Computed values

MoW2S5Se (No. 8), uniaxially strained by -1% along [010] / PET-MAD-S 1.6+D3(BJ) (machine-learned potential) / atomic volume 18 Å^3/atom
ordered In0.25Ga0.75Se (No. 156), -1% biaxial strain parallel to (0001) / PBE+D3(BJ) / atomic volume 25 Å^3/atom
ordered SrHf0.5Ti0.5O3 (No. 123), uniaxially strained by -2% along [100] / DFT (PBEsol) / atomic volume 13 Å^3/atom
Ta-Al compound TaAl2 (No. 225) / r2SCAN meta-GGA / atomic volume 20 Å^3/atom
ordered Ge1.5Si1.5N4 (No. 146), +1.5% biaxial strain parallel to (0001) / DFT-LDA / atomic volume 10 Å^3/atom
rubidium potassium manganese fluoride (RbKMnF4) (No. 107) / SevenNet-0+D3(BJ) (machine-learned potential) / atomic volume 18 Å^3/atom
ordered Hf0.5Zr0.5ReSi (No. 189) / DFT (PBE) / atomic volume 16 Å^3/atom
tin oxide (SnO2) (No. 152) / DFT (PBE) / atomic volume 18 Å^3/atom [observed: SnO2 (P42/mnm): volume = 11.91 Å³/atom (diffraction)]
strontium scandium tin oxide (SrSc2SnO6) (No. 155) / DFT (PBE) / atomic volume 13 Å^3/atom
TiSiC2 (No. 160) / PET-OMAD-S+D3(BJ) (machine-learned potential) / atomic volume 11 Å^3/atom
Ge3Ga2Te6 (R3m), +1% biaxial strain in the (0001) plane / rev-vdW-DF2 / atomic volume 27 Å^3/atom
CuMgPI (No. 123) / PET-OMat-S (machine-learned potential) / atomic volume 21 Å^3/atom
lead hafnium titanium oxide (Pb3HfTi2O9) (No. 99) / SevenNet-0 (machine-learned potential) (remark: doubtful: it relaxed to a cell whose proportions differ from the given one's by over 8%) / atomic volume 14 Å^3/atom
ZrSi2O6 (C222) / PET-OMat-S+D3(BJ) (machine-learned potential) / atomic volume 17 Å^3/atom
HfGeO4 (No. 115), at a pressure of 20 GPa / SCAN / atomic volume 9 Å^3/atom [observed: HfGeO4 (I41/a) at ambient pressure: volume = 10.34 Å³/atom (diffraction)]
GeSiO4 (C2), -1% biaxial strain in the (001) plane / PET-MAD-S 1.6 (machine-learned potential) / atomic volume 15 Å^3/atom
GeSc2Se2Te2 (No. 119), uniaxially strained by +2.25% along [100] / PET-OMAD-S (machine-learned potential) / atomic volume 26 Å^3/atom
BaCaTi2O6 (Fm-3m), +2.4% biaxial strain in the (001) plane / rigid-ion Morse (force field) / atomic volume 12 Å^3/atom
gold thallium iodide (AuTlI4) (No. 14) / rev-vdW-DF2 / atomic volume 40 Å^3/atom
cerium yttrium lutetium oxide (Ce2YLuO6) (No. 6) / MACE-MPA-0 (machine-learned potential) / atomic volume 14 Å^3/atom
Na-Tl-Bi compound NaTl2Bi (No. 225) / DFT (PBEsol) / atomic volume 29 Å^3/atom
titanium molybdenum tin selenide (TiMo2SnSe8) (No. 12), uniaxially strained by -2% along [001] / DFT (PBEsol) / atomic volume 22 Å^3/atom
Mo2SSeTe2 (P3m1), -1% biaxial strain in the (0001) plane / DFT-LDA / atomic volume 20 Å^3/atom
Ag3Sb (Pmm2) / DFT-LDA / atomic volume 19 Å^3/atom [observed: volume = 18.93 Å³/atom (diffraction)]